Q: What does r2SCAN+rVV10 give for CsRb<sub>3</sub>Ni<sub>2</sub>O<sub>4</sub> (space group Amm2, No. 38)?
A: The largest atomic spin magnetic moment is 1.317 Bohr magnetons.

Q: What does r2SCAN+SOC give for InTiAl<sub>2</sub>Sb<sub>4</sub> (space group I-4, No. 82)?
A: The largest atomic spin magnetic moment is 0.921 Bohr magnetons and the maximum absolute site-resolved orbital moment m<sub>orb</sub> is 0.020 Bohr magnetons.

Task: estimate the r2SCAN+rVV10 result for Ba<sub>2</sub>IrNiO<sub>6</sub> (space group Fm-3m, No. 225) (under biaxial strain of +2% in the (001) plane).
Answer: largest atomic spin magnetic moment 1.757 Bohr magnetons, total energy per atom referenced to zero strain 7.224 meV per atom and average in-plane stress (σ<sub>xx</sub> + σ<sub>yy</sub>)/2 (tensile > 0) 4.335 GPa

Task: estimate the DFT (r2SCAN) result for NiPtF<sub>6</sub> (space group R-3, No. 148) (+1.5% biaxial strain in (10-10), no Poisson relaxation).
Answer: largest atomic spin magnetic moment 1.738 Bohr magnetons, total energy per atom referenced to zero strain 2.211 meV per atom and average in-plane stress (σ<sub>xx</sub> + σ<sub>yy</sub>)/2 (tensile > 0) 1.920 GPa

Q: What does r2SCANh give for Fe2P2O7 (space group C2/m)?
A: The largest atomic spin magnetic moment is 3.723 Bohr magnetons.

In experiments on Bi2CuO4 (P4/ncc), the ordered moment is 0.93 μB (for Cu, 1.5 K, neutron powder diffraction).
Task: estimate the r2SCAN+D3(BJ)-ATM result for Bi2CuO4 (space group P4/ncc) (remark: not the ground state).
Answer: largest atomic spin magnetic moment 0.634 Bohr magnetons

Q: What does rev-vdW-DF2+U give for GdTaO<sub>4</sub> (space group P2/c, No. 13) (under biaxial strain of +1% in the (001) plane)?
A: The largest atomic spin magnetic moment is 6.843 Bohr magnetons.

Task: estimate the rVV10 result for CdI2-type VI<sub>2</sub> (space group P-3m1, No. 164).
Answer: largest atomic spin magnetic moment 2.776 Bohr magnetons

As measured, FeTaO4 (P42/mnm) has an ordered moment of 2.96 μB (for Fe, 77 K).
Q: What does MN15-L give for FeTaO4 (space group I-4m2)?
A: The largest atomic spin magnetic moment is 4.215 Bohr magnetons.

Experiment gives MnS (α, Fm-3m) an ordered moment of 5 μB (for Mn, 4.2 K).
Q: What does B3LYP give for MnS (space group I-4m2, No. 119)?
A: The largest atomic spin magnetic moment is 4.399 Bohr magnetons.

Q: What does TM give for La<sub>2</sub>CrMoO<sub>8</sub> (space group C2, No. 5) (+2% uniaxial deformation along [001])?
A: The largest atomic spin magnetic moment is 1.682 Bohr magnetons.

Task: estimate the hybrid DFT (HSE06) result for MnGaO<sub>3</sub> (space group P6<sub>3</sub>/mmc, No. 194).
Answer: largest atomic spin magnetic moment 3.862 Bohr magnetons

Q: What does HISS give for AgCuF6 (space group R-3) (-1.2% biaxial strain in the (11-20) plane)?
A: The largest atomic spin magnetic moment is 1.331 Bohr magnetons, the total energy per atom referenced to zero strain is 1.296 meV per atom and the average in-plane stress (σ<sub>xx</sub> + σ<sub>yy</sub>)/2 (tensile > 0) is -1.402 GPa.

Q: What does PBEsol+U give for TiVSn2O8 (space group Immm)?
A: The largest atomic spin magnetic moment is 1.017 Bohr magnetons.

Task: estimate the LAK result for Fr<sub>2</sub>MoOI<sub>5</sub> (space group I4mm, No. 107) (-4.5% uniaxial deformation along [110]) (remark: not the ground state).
Answer: largest atomic spin magnetic moment 0.898 Bohr magnetons

Task: estimate the AM05 result for RbOsF<sub>6</sub> (space group R-3, No. 148) (cell parameters taken from KOsF<sub>6</sub>).
Answer: largest atomic spin magnetic moment 2.163 Bohr magnetons

Q: What does TASK give for Tl<sub>2</sub>MnSnTe<sub>4</sub> (space group I-42m, No. 121)?
A: The largest atomic spin magnetic moment is 4.518 Bohr magnetons.

Q: What does hybrid DFT (HSE06) give for BaAg<sub>2</sub>VS<sub>4</sub> (space group I222, No. 23)?
A: The largest atomic spin magnetic moment is 0.991 Bohr magnetons.

Q: What does rVV10 give for RuNO2F6 (space group Cmmm) (at 1.5 GPa) (remark: doubtful: it relaxed to a cell whose proportions differ from the given one's by over 8%)?
A: The largest atomic spin magnetic moment is 1.758 Bohr magnetons.

Q: What does DFT (LDA) give for InMnVF<sub>6</sub> (space group P312, No. 149)?
A: The largest atomic spin magnetic moment is 4.509 Bohr magnetons.

Task: estimate the hybrid DFT (HSE06) result for ZrRuNiMg (space group F-43m) (on the lattice of ZrRuNiIn) (remark: doubtful).
Answer: largest atomic spin magnetic moment 0.667 Bohr magnetons

Q: What does r2SCAN+rVV10 give for CaMnF<sub>6</sub> (space group R-3, No. 148) (under biaxial strain of +1.5% in the (0001) plane) (remark: doubtful: it relaxed to a cell whose proportions differ from the given one's by over 8%)?
A: The largest atomic spin magnetic moment is 2.568 Bohr magnetons, the total energy per atom referenced to zero strain is 0.590 meV per atom and the average in-plane stress (σ<sub>xx</sub> + σ<sub>yy</sub>)/2 (tensile > 0) is 0.537 GPa.

Q: What does r2SCAN+SOC give for TiV<sub>2</sub>MoO<sub>6</sub> (space group R3, No. 146) (remark: doubtful)?
A: The largest atomic spin magnetic moment is 1.956 Bohr magnetons and the maximum absolute site-resolved orbital moment m<sub>orb</sub> is 0.049 Bohr magnetons.

Task: estimate the DFT (r2SCAN) result for AcCuTeO<sub>6</sub> (space group P312, No. 149) ([11-20]–[0001] shear strain: +1.2%).
Answer: largest atomic spin magnetic moment 1.030 Bohr magnetons, total energy per atom referenced to zero strain 0.368 meV per atom and tangential stress 0.711 GPa

Q: What does optB88-vdW give for NbMoSeTe<sub>3</sub> (space group P3m1, No. 156) (remark: doubtful: a missing or small moment may come from starting with too little spin, or none)?
A: The largest atomic spin magnetic moment is 0.029 Bohr magnetons.

Q: What does DFT (r2SCAN) give for tetragonal Ba2CuTeO6 (space group I4/mmm, #139)?
A: The largest atomic spin magnetic moment is 0.697 Bohr magnetons.

Q: What does TM give for YCrF<sub>6</sub> (space group R-3, No. 148)?
A: The largest atomic spin magnetic moment is 2.784 Bohr magnetons.

Task: estimate the LAK result for La<sub>2</sub>GaCoO<sub>6</sub> (space group R-3, No. 148) (cell parameters taken from La<sub>2</sub>InGaO<sub>6</sub>).
Answer: largest atomic spin magnetic moment 3.071 Bohr magnetons

Task: estimate the vdW-DF-C09 result for CuSiSO<sub>2</sub> (space group Pmc2<sub>1</sub>, No. 26) (pressurized to 1 GPa) (remark: doubtful: the run may have ended in a false, metastable or unconverged electronic or spin state).
Answer: largest atomic spin magnetic moment 0.000 Bohr magnetons

Q: What does r2SCAN0 give for Co<sub>2</sub>GeS<sub>4</sub> (space group I-42m, No. 121) (remark: doubtful: it relaxed to a cell whose proportions differ from the given one's by over 8%)?
A: The largest atomic spin magnetic moment is 2.625 Bohr magnetons.

Task: estimate the SCAN+rVV10 result for Rb<sub>2</sub>MnCl<sub>5</sub>Br (space group I4mm, No. 107).
Answer: largest atomic spin magnetic moment 3.001 Bohr magnetons

Task: estimate the DFT (r2SCAN) result for CaVO<sub>2</sub> (space group R-3m, No. 166) (remark: not the ground state).
Answer: largest atomic spin magnetic moment 2.385 Bohr magnetons